antifluorite magnesium germanide (space group Fm-3m); HSE06; computed energy band gap 0.5 eV; vs expt.: band gap 0.54 eV (polycrystal)
Sr2La2O5 (space group Cmcm); r²SCAN; computed energy band gap 3.5 eV
Nb7S8 (space group P3m1); r²SCAN; computed energy band gap 0.0 eV
Ni3ZnB2 (space group C2/m); r²SCAN; computed energy band gap 0.0 eV